DFT results

| compound | symmetry | case | theory | remark | volume [Å³/atom] | lab value |
|---|---|---|---|---|---|---|
| Pd6AuCr | P4/mmm | - | MACE-MPA-0 (machine-learned potential) | not the ground state | 15.6 | - |
| Ru2NbTa3 | C2/m | - | r2SCAN meta-GGA | - | 16.5 | - |
| GeSiC | Ima2 | under 3 GPa | r2SCAN meta-GGA | - | 13.3 | - |
| Sn4Ge4SeSTe6 | P-1 | +2.4% biaxial strain parallel to (001) | DFT (PBEsol) | - | 27.8 | - |
| Sn4Ag | Ccce | - | HSE06 hybrid DFT | - | 25.6 | - |
| carbon dioxide | R-3m | under 1.5 GPa | r2SCAN+D3(BJ) | - | 12.4 | CO2 (Pa-3) at ambient pressure: volume = 14.82 Å³/atom (150 K, diffraction) |
| Zr4HfC4P | I4/mmm | - | SevenNet-l3i5 (machine-learned potential) | - | 14.2 | - |
| PdPtCo2 | P4/mmm | uniaxial strain ∥ [001]: -0.5% | EAM (force field) | - | 13.0 | - |
| beta-SnS | Cmcm | - | optB88-vdW | - | 25.6 | SnS (Pnma): volume = 24.54 Å³/atom (diffraction) |
| VNb2TaN4 | Pmm2 | - | PET-OMAD-S+D3(BJ) (machine-learned potential) | - | 9.9 | - |
| Ru8W | I4/mmm | - | GFN1-xTB (tight binding) | - | 14.4 | - |
| PdHF6 | C2/m | - | rev-vdW-DF2 | - | 12.3 | - |
| AgInTeS | I212121 | -2% uniaxial strain along [100] | r2SCAN meta-GGA | - | 28.8 | - |
| CoPd4Zn | P4/mmm | at 6 GPa | DFT-LDA | - | 12.9 | - |
| Nb8Re | I4/mmm | at 8 GPa | PET-OMat-S (machine-learned potential) | - | 17.2 | - |
| MnNF | Pmn21 | - | DFT-LDA | - | 9.3 | - |
| Sn3AgNi3 | Cm | - | r2SCAN meta-GGA | - | 17.2 | - |
| CoWF6 | R-3 | - | r2SCAN meta-GGA | - | 13.2 | - |
| PtTe5 | Cmmm | - | MACE-MPA-0 (machine-learned potential) | - | 30.6 | - |
| Ni3IrGe2Si2 | Pm | uniaxial strain ∥ [001]: -2.4% | r2SCAN meta-GGA | - | 13.1 | - |
| RhPdAs | P-62m | -1% uniaxial strain along [0001] | r2SCAN meta-GGA | - | 14.8 | - |
| trirutile copper(II) tantalate | - | uniaxial strain ∥ [110]: -4.5% | PET-OMat-S (machine-learned potential) | - | 11.5 | - |
| Sn2Co3Cr2 | R3m | - | PET-OMat-S (machine-learned potential) | - | 14.7 | - |
| ilmenite-type CuVO3 | R-3 | +3% uniaxial strain along [0001] | r2SCAN meta-GGA | - | 10.1 | - |